DFT results

- monoclinic Ag3MgLi in P2_1/m, monoclinic: r2SCAN meta-GGA V/N 17.0 Å^3/atom
- spinel Cr2HgO4: r2SCAN meta-GGA V/N 11.7 Å^3/atom [experiment: volume = 11.53 Å³/atom (293 K, diffraction)]
- hexagonal Ba3BO3P in P6_3/mmc, hexagonal: r2SCAN meta-GGA V/N 22.4 Å^3/atom [experiment: volume = 22.13 Å³/atom (diffraction)]
- orthorhombic YAs5O14 in Pnma, orthorhombic: r2SCAN meta-GGA V/N 14.4 Å^3/atom
- CuZn2AlTe4 in I-4: r2SCAN meta-GGA V/N 28.0 Å^3/atom
- tetragonal CdRh2Th2 in P4/mbm, tetragonal: rev-vdW-DF2 V/N 22.5 Å^3/atom
- hexagonal InMgTb in P-62m, hexagonal: r2SCAN meta-GGA V/N 25.4 Å^3/atom
- tetragonal BeZn2BaO4 in I-42m, tetragonal: r2SCAN meta-GGA V/N 12.1 Å^3/atom
- trigonal Au2Pt7 in P-3m1, trigonal, treated as non-magnetic: r2SCAN+rVV10 V/N 15.6 Å^3/atom
- orthorhombic Zn7Ag2 in Cmcm, orthorhombic: r2SCAN meta-GGA V/N 14.7 Å^3/atom
- MgZn3O4 in Pmn21: r2SCAN+rVV10 V/N 11.7 Å^3/atom
- rhombohedral BiLi3S3 in R-3, rhombohedral: r2SCAN meta-GGA V/N 20.4 Å^3/atom
- Co3Cr4(PO4)6 in P-1: r2SCAN+rVV10 V/N 10.7 Å^3/atom [experiment: volume = 10.71 Å³/atom (diffraction)]
- triclinic LiCoPO5H in P-1, triclinic: r2SCAN+U V/N 8.8 Å^3/atom
- cubic Ca4Se3 in Pm-3m, cubic: r2SCAN+rVV10 V/N 28.9 Å^3/atom
- defect chalcopyrite Al2CdTe4 in I-4, tetragonal: HSE06+D3 V/N 30.7 Å^3/atom